- sulvanite Cu3VS4 [P-43m, No. 215], using the r²SCAN-relaxed structure: G₀W₀@r²SCAN, plus r²SCAN's shift by spin-orbit coupling calculated energy gap 1.95 eV [experimental value: optical gap 1.3 eV (at an unstated temperature, by infrared absorption)]
- Ru2Ge3 [P-4c2]: GW (G₀W₀@r²SCAN) calculated energy gap 0.61 eV [experimental value: band gap 0.34 eV (tetragonal high-temperature phase, high-temperature phase, gap derived from resistivity, resistivity vs temperature)]
- trigonal BaCu2GeS4 [P3_121, No. 152], using the r²SCAN-relaxed structure: G₀W₀@HSE06 calculated energy gap 2.81 eV [experimental value: band gap 2.47 eV (powder)]
- monoclinic Cs8Br4Cl3 [C2/m, No. 12]: HSE06 calculated energy gap 0.64 eV
- monoclinic Ce2NpTaN6 [P2_1/c, No. 14]: HSE06 calculated energy gap 0.61 eV
- orthorhombic AgIO3 [Pca2_1, No. 29], r2SCAN+rVV10 optimized structure: G₀W₀@r²SCAN, plus r²SCAN's shift by spin-orbit coupling calculated energy gap 4.34 eV [experimental value: band gap 3.4 eV (approximate value)]
- monoclinic Cu2HgGeTe2Se2 [C2, No. 5]: GW (G₀W₀@HSE06) calculated energy gap 0.54 eV
- Ca3BiO6 [R-3]: HSE06 calculated energy gap 0.17 eV
- monoclinic Mg3HfTi2N6 [C2/m, No. 12]: GW (G₀W₀@r²SCAN) calculated energy gap 1.48 eV
- trigonal RbNaBiF6 [P-31c, No. 163]: HSE06 calculated energy gap 1.53 eV
- bixbyite-type Tm2S3, using the r²SCAN-relaxed structure: r²SCAN+U, with Tm³⁺ and U = 5 eV calculated energy gap 2.01 eV [experimental value: Tm2S3 (cubic): band gap 2.43 eV]